{"compound": "ordered Ga0.5Al0.5Sb", "space_group": "P3m1", "method": "PBE", "remark": "doubtful: the gap is so narrow that the bands may be crossed or inverted", "calculated energy band gap [eV]": 0.06}
{"compound": "TaFeCaPbO6", "space_group": "F-43m", "system": "P = 12 GPa", "method": "LDA+U", "calculated energy band gap [eV]": 0.95}
{"compound": "BN", "system": "free-standing 2D crystal", "method": "PBEsol+D3(BJ)", "calculated energy band gap [eV]": 4.65}
{"compound": "Nb2TaK3O9", "space_group": "P4mm", "system": "+1% uniaxial deformation along [110]", "method": "PBEsol", "calculated energy band gap [eV]": 1.51}
{"compound": "ordered In0.125Ga0.875P0.625As0.375", "space_group": "Cm", "system": "+2% uniaxial deformation along [010]", "method": "HSE06@PBE", "remark": "doubtful: the k-mesh, or the interpolation on it, may be too coarse", "calculated energy band gap [eV]": 1.42}
{"compound": "ordered CuAl0.25Ga0.75O2", "space_group": "P-3m1", "system": "+1.2% (0001) biaxial strain", "method": "PBE", "calculated energy band gap [eV]": 0.88}
{"compound": "GeBiSbTe4", "system": "free-standing 2D crystal", "method": "HSE06", "calculated energy band gap [eV]": 0.58}
{"compound": "hydrophilite (CaCl2)", "system": "+2.4% (010) biaxial strain", "method": "LDA", "calculated energy band gap [eV]": 4.97, "observed": "unstrained CaCl2 (Pnnm): band gap 10.5 eV (single crystal, XPS and quantum yield)"}
{"compound": "InScN2", "space_group": "P-4m2", "system": "-0.5% biaxial strain in the (001) plane", "method": "revPBE", "calculated energy band gap [eV]": 1.39}
{"compound": "ordered Cd0.25Hg0.5Zn0.25Te", "space_group": "Pmm2", "method": "PBEsol+D3(BJ)", "calculated energy band gap [eV]": 0.00}
{"compound": "AlGa2N3", "space_group": "P63mc", "method": "TPSS", "calculated energy band gap [eV]": 2.46, "observed": "AlGa2N3 (alloy, P63mc): band gap 4.09 eV (film, photoluminescence peak)"}
{"compound": "IrPt", "space_group": "P-3m1", "method": "PBEsol", "calculated energy band gap [eV]": 0.00}
{"compound": "TaNbCN", "space_group": "Cm", "system": "-3.6% uniaxial strain along [010], other dimensions held", "method": "LDA", "calculated energy band gap [eV]": 0.00}
{"compound": "α-CsCl", "method": "PBE0@PBE", "calculated energy band gap [eV]": 7.08, "observed": "band gap 8.3 eV"}
{"compound": "YKS2", "space_group": "R-3m", "system": "lattice parameters set to KBiS2 values", "method": "HSE06@PBE", "calculated energy band gap [eV]": 3.61, "observed": "YKS2 (R-3m): band gap 4.01 eV (doped, band edge in photoluminescence excitation)"}
{"compound": "cubic KCdF3", "space_group": "Pm-3m", "method": "HSE06@PBE", "calculated energy band gap [eV]": 4.95}
{"compound": "defect chalcopyrite ZnGa2Se4", "space_group": "I-4", "method": "PW91", "calculated energy band gap [eV]": 1.39, "observed": "band gap 2.2 eV (defect chalcopyrite, 298 K, approximate)"}
{"compound": "Au2HgSiS4", "system": "free-standing 2D crystal", "method": "HSE06@PBE", "calculated energy band gap [eV]": 1.82}
{"compound": "CdHgSe2", "space_group": "P3m1", "method": "r2SCAN", "remark": "doubtful: the gap is so narrow that the bands may be crossed or inverted", "calculated energy band gap [eV]": 0.11}
{"compound": "tetragonal BaTiO3", "space_group": "P4mm", "method": "GW (G0W0@PBE)", "calculated energy band gap [eV]": 3.32, "observed": "band gap 3.2 eV (tetragonal, approximate)"}
{"compound": "ordered WS0.5Se1.5", "space_group": "P-6m2", "method": "LDA", "calculated energy band gap [eV]": 0.63}
{"compound": "FeCrSeTe", "space_group": "P3m1", "method": "PBEsol", "calculated energy band gap [eV]": 0.00}
{"compound": "ZrTe2", "system": "free-standing 2D crystal", "method": "LDA", "calculated energy band gap [eV]": 0.27}
{"compound": "MoSSe", "space_group": "Cm", "method": "HSE06@PBE", "calculated energy band gap [eV]": 1.15, "observed": "MoSSe (P3m1): optical gap 1.68 eV (film, 1 layer, photoluminescence)"}
{"compound": "BiCuSe2", "space_group": "Pmmn", "system": "+1.6% (010) biaxial strain", "method": "PBE+D3(BJ)", "calculated energy band gap [eV]": 0.00}
{"compound": "tetragonal VLaO4", "space_group": "I41/amd", "system": "+3% (100) biaxial strain", "method": "HSE06", "calculated energy band gap [eV]": 4.35, "observed": "VLaO4 (P21/c): optical gap 3.4 eV (roughly, from a Tauc plot that assumes an indirect gap, at room temperature, by diffuse reflectance, on a polycrystal)"}
{"compound": "LuLaO3", "space_group": "P3m1", "system": "biaxially strained by +1.5% in the (0001) plane, cell otherwise fixed", "method": "GW (G0W0@PBE)", "remark": "doubtful", "calculated energy band gap [eV]": 5.34, "observed": "unstrained LuLaO3 (perovskite, Pnma): optical gap 5.6 eV"}
{"compound": "Zn2Bi", "space_group": "I41/amd", "method": "LDA", "calculated energy band gap [eV]": 0.00}
{"compound": "WSe2", "system": "free-standing 2D crystal, lattice parameters set to WS2 values", "method": "HSE06@PBE", "calculated energy band gap [eV]": 1.92}
{"compound": "GaP", "space_group": "R-3m", "method": "GW (G0W0@PBE)", "calculated energy band gap [eV]": 1.29, "observed": "GaP (phase not stated): band gap 2.34 eV (0 K value listed with Varshni parameters)"}
{"compound": "ordered GaTe0.5Se0.25S0.25", "space_group": "P3m1", "method": "HSE06@PBE", "calculated energy band gap [eV]": 0.87}
{"compound": "ordered WGe0.5Si1.5", "space_group": "Imma", "system": "P = 1.5 GPa", "method": "PBE", "calculated energy band gap [eV]": 0.00}